Calculated properties

PBEsol run on SrBi₄O₆Br₂ (I4/mmm) (remark: doubtful: it includes the strain energy of another functional's geometry) finished: ΔHf = -1.46 eV atom⁻¹
r2SCAN run on ordered CuS₀.₅Te₀.₅ (R3m), under 3 GPa finished: computed Eg = 0.00 eV
rSCAN run on PdCo2Ge2 (P4/mbm) (remark: doubtful: it includes the strain energy of another functional's geometry) finished: ΔHf = -0.12 eV atom⁻¹
r²SCAN+SOC run on Sc₅MnPd₄ (P4/mmm) finished: magnetization M = 0.32 μB/atom
r²SCAN+D3(BJ) run on 2H-VS₂ finished: density of states within about 0.2 eV of the Fermi energy = 0.165 states/eV per atom, spin polarization near the Fermi level = -54.90 %, arithmetic mean of the Voigt and Reuss shear moduli = 31.69 GPa, Hill-averaged Young's modulus = 78.99 GPa, maximum local spin moment = 1.004 Bohr magnetons, Poisson's ratio (Voigt–Reuss–Hill average) = 0.246
LDA run on Ag4In3 (I4/mmm) (remark: doubtful: it includes the strain energy of another functional's geometry) finished: ΔHf = 0.00 eV atom⁻¹
rVV10 run on C₁₄H₁₂F₁₂I₂N₂ (P1̄), under 4 GPa finished: average volume per atom = 9.8 Å3/atom [experiment: C14H12F12I2N2 (P-1) at ambient pressure: volume 12.08 Å³/atom (90 K, diffraction)]
SCAN run on BiSbSe₃ (C2/m) finished: harmonic mean of the directional hole effective masses = 0.501 mₑ
r²SCAN+D3(BJ) run on MnO₄ (P2/m), AFM, alternating (001) planes finished: density of states within about 0.4 eV of the Fermi energy = 0.467 states/eV per atom, maximum local spin moment = 2.366 Bohr magnetons
B1WC run on ordered Mg₀.₅Zn₀.₅S₀.₂₅Se₀.₅Te₀.₂₅ (Amm2) finished: computed minimum direct energy gap = 1.861 eV, median energy of optical transitions = 6.500 eV
rev-vdW-DF2 run on Sn₂ZrSe₅Te (P3m1) finished: density of states within about 0.2 eV of the Fermi energy = 0.194 states/eV per atom
r²SCAN+D3(BJ) run on PtNb₂Se₆ (C2/m), +1.6% (010) biaxial strain, out-of-plane dimension fixed finished: mean NN distance = 2.532 Å, minimum distance from Se to its nearest neighbors = 2.457 Å, maximum distance from Se to its first-shell neighbors = 2.764 Å
PBEsol run on FeCl₂F₆ (R3̄) finished: density of states within about 0.2 eV of the Fermi energy = 0.567 states/eV per atom, spin polarization near the Fermi level = 93.66 %, maximum local spin moment = 2.203 Bohr magnetons
r2SCAN run on A15 Mo3Al (Pm-3n), +1% uniaxial strain along [111] finished: average volume per atom = 15.2 Å3/atom
rVV10 run on RuN3O3Br (P63mc) finished: ΔHf = -0.22 eV atom⁻¹
SevenNet-l3i5 (machine-learned potential) run on Sr3Ta2TiO9 (P-3m1), -2.4% uniaxial strain along [11-20] finished: strain energy = 4.059 meV/atom, stress along the uniaxial loading direction (positive for tension) = -4.141 GPa